DFT results

crystal & symmetry & system & method & remark & result & measured \\
\hline
CrAs2 & P63/mmc & - & HSE06 & - & volume 17 Å³/atom & - \\
tungsten aluminum oxide WAlO$_4$ & C2/m & +1% biaxial strain in the (001) plane & HSE06 & - & lattice constant a 9.187 Å; lattice constant b 5.764 Å; lattice constant c 4.509 Å; density 7.652 g/cm³; mean distance to the nearest neighbour 1.900 Å; shortest distance from O to its first shell of neighbours 1.889 Å & WAlO4 (C2/m): a = 9.069, b = 5.705, c = 4.541 Å (X-ray diffraction, on the paper's own axes); unstrained WAlO4 (C2/m): density 7.69 g/cm³ (single crystal) \\
V-Mo-Ru compound V$_2$MoRu & P4/mmm & - & HSE06 & - & lowest optical phonon at the zone centre (negative if imaginary) 149.8 cm⁻¹ & - \\
Ta-Ru-Cd compound Ta$_3$RuCd$_2$ & P4/mmm & - & HSE06 & - & calculated band gap 0.0 eV & - \\
ordered In$_{0.5}$Al$_{0.5}$S & I4/mcm & - & AM05 & - & density of states within about 0.2 eV of the Fermi level 0.066 states/eV per atom & - \\
Sn$_3$SSe$_5$ & P3m1 & - & r2SCAN+rVV10 & - & formation energy -0.5 eV/atom & - \\
K2NaAgF6 & Fm-3m & - & PBEsol & - & volume 15 Å³/atom & - \\
Nb-Rh-Ni compound NbRhNi & P6$_3$/mmc & - & PET-OMat-S (machine-learned potential) & - & lowest optical phonon at the zone centre (negative if imaginary) 94.78 cm⁻¹ & - \\
Y-Ni-In-Al compound Y$_3$NiIn$_2$Al$_3$ & P-62m & - & HSEsol & - & calculated band gap 0.0 eV & - \\
potassium fluoride (KF) & P6$_3$/mmc & - & PBEsol & without LO-TO splitting & highest zone-center phonon 210 cm-1 & KF (Fm-3m): highest zone-centre phonon 185.8 cm⁻¹ \\
K3LuBr6 & R3 & - & SevenNet-l3i5 (machine-learned potential) & - & formation energy -1.9 eV/atom & - \\
Hg$_3$SbI$_3$ & Pm & - & HSE06 & - & calculated band gap 0.9 eV & - \\
strontium lanthanum aluminum oxide SrLa$_2$AlO & P4/mmm & - & r²SCAN & - & volume 26 Å³/atom & - \\
hafnium gallium carbide Hf$_2$GaC & R-3m & +1.5% uniaxial strain along [11-20], other dimensions held & r²SCAN & without LO-TO splitting & highest zone-center phonon 589 cm-1 & - \\
Hg$_2$Cd$_3$SSe$_4$ & Imm2 & - & r2SCANh & - & calculated smallest direct gap 0.769 eV & - \\
Ga$_4$PNAs$_2$ & Pm & - & r²SCAN & - & density 5.210 g/cm³; mean distance to the nearest neighbour 2.189 Å; lattice constant a 6.165 Å; lattice constant b 3.756 Å; lattice constant c 6.520 Å; β of the conventional cell 90.38 ° & - \\